Within DFT-PBE, PrMn2CoAl2 (space group Pmma) is found to have a V/N of 17.9 Å³ per atom.

SiTa (space group I-4m2, no. 119) was studied in DFT-PBEsol, where its V/N equals 16.4 Å³ per atom.

Within DFT-PBEsol, YbSi (space group Cmcm) (-0.8% uniaxial strain along [100]) is found to have a V/N of 22.2 Å³ per atom.

Within r2SCAN+D3(BJ), Se (space group Pm-3m, no. 221) ((001)-plane biaxial strain: +1.2%) is found to have a V/N of 22.2 Å³ per atom. Experimentally, unstrained Se (P21/c) has a volume of 28.47 Å³/atom (173 K, diffraction).